DFT results

crystal	space group	case	method	result	measured
C7H8N4S	P21	-1% biaxial strain in the (001) plane	HSE06+D3	computed Eg^dir 3.862 eV	-
MgCdZn4O6	Cm, monoclinic	-	DFT (r2SCAN)	computed Eg^dir 1.255 eV	-
InS	Pnnm, orthorhombic	under +4.5% shear between [010] and [001]	DD-r2SCANH	computed Eg^dir 2.699 eV	unstrained InS (Pnnm): smallest direct gap = 2.44 eV (single crystal, 300 K, optical measurements)
Bi2TaNbO8	P2/c, monoclinic	in the unit cell of Bi2TaVO8	DFT (PBEsol)	computed Eg^dir 3.163 eV	-
GaBNP	Cmm2, orthorhombic	-	DFT-LDA	computed Eg^dir 1.019 eV	-
CsPbInCl6	P312	+0.75% biaxial strain in the (0001) plane	mBJ	computed Eg^dir 4.937 eV	-
LiBC4N4	P-43m, cubic	-	SCAN+rVV10	computed Eg^dir 6.912 eV	-
Ga2Al4P3Sb3	P-4m2, tetragonal	-	TASK	computed Eg^dir 1.367 eV	-
Ba2Ag2S2Se	C2/m	-	r2SCAN+D3(BJ)	computed Eg^dir 1.521 eV	-
Hg3ZnSTe3	R3m, rhombohedral	under +3.6% shear between [11-20] and [0001]	r2SCANh	computed Eg^dir 0.556 eV	-
GeH3Cl	Cmc21, orthorhombic	under biaxial strain of -2% in the (001) plane	HSE06+D3	computed Eg^dir 6.248 eV; E_strain 0.573 meV per atom; mean in-plane stress (negative in compression) -0.247 GPa	-
beta-BiI	C2/m, monoclinic	-	rev-vdW-DF2	computed Eg^dir 0.579 eV	band gap = 0.09 eV (ARPES)
orpiment (As2S3)	P21/c, monoclinic	uniaxially strained by -3.6% along [001], zero transverse strain	evGW0@r2SCAN	computed Eg^dir 3.056 eV	unstrained As2S3 (phase not stated): smallest direct gap = 2.9 eV (single crystal, 10 K, strong direct-transition edge, optical absorption)
NaLi2YP2	P-3m1, trigonal	-	hybrid DFT (HSE06)	computed Eg^dir 2.088 eV; hole effective mass (harmonic mean over directions) 0.314 m₀	-
W2S3Te	-	sheet	WC	computed Eg^dir 1.628 eV	-
CrAl	Fd-3m, cubic	under biaxial strain of +1.5% in the (110) plane	DFT (r2SCAN)	computed Eg^dir 1.109 eV	-